When ScGe2TaS6 (Fm-3m) is calculated with PET-OMAD-S (machine-learned potential), the V/N is 22 Å³ per atom. When Ga4P3As (Amm2) is calculated with PET-OMat-S (machine-learned potential), the V/N is 22 Å³ per atom. When Hf3ZrS8 (Cmmm) is calculated with SevenNet-l3i5 (machine-learned potential), the V/N is 20 Å³ per atom. When Sr2NiTeO6 (P4/mcc) is calculated with DFT-PBE (remark: not the ground state), the V/N is 13 Å³ per atom. Measurements on Sr2NiTeO6 (C2/m) find a volume of 12.33 Å³/atom (diffraction). When WMoN2 (P3m1) (biaxially strained by +1% in the (0001) plane) is calculated with PET-OMat-S (machine-learned potential), the V/N is 10 Å³ per atom. We ran DFT (LDA) on Cs2PbClF6 (Fm-3m) and found that its V/N is 20 Å³ per atom. We ran EDIP (force field) on 3C-SiC (F-43m) (+1.5% biaxial strain in the (001) plane) and found that its V/N is 11 Å³ per atom. In experiments on unstrained SiC (F-43m), the volume is 10.35 Å³/atom (diffraction). We ran DFT-PBEsol on ScInO3 (R3c) and found that its V/N is 12 Å³ per atom. When Zr2CuSe4 (Fd-3m) is calculated with PET-OMAD-S (machine-learned potential), the V/N is 22 Å³ per atom. We ran PW91 on fcc Ir (Fm-3m) and found that its V/N is 15 Å³ per atom. Experiment gives it a volume of 14.15 Å³/atom (diffraction). We ran DFT-r2SCAN on Pb2ZrRuO6 (R3m) (pressurized to 8 GPa) and found that its V/N is 13 Å³ per atom. We ran PET-OMat-S (machine-learned potential) on TbCoGa5 (P4/mmm) and found that its V/N is 18 Å³ per atom. When K5NaSe3 (P-62m) is calculated with DFT-PBE, the V/N is 38 Å³ per atom. When CsPbClBr2 (P4/mmm) is calculated with DFT-PBE, the V/N is 41 Å³ per atom. When GdIn3Ga6Al (R-3c) is calculated with PBE+U, the V/N is 23 Å³ per atom. When Pt4Pd (C2/m) (biaxially strained by -0.5% in the (001) plane) is calculated with EAM (force field), the V/N is 15 Å³ per atom.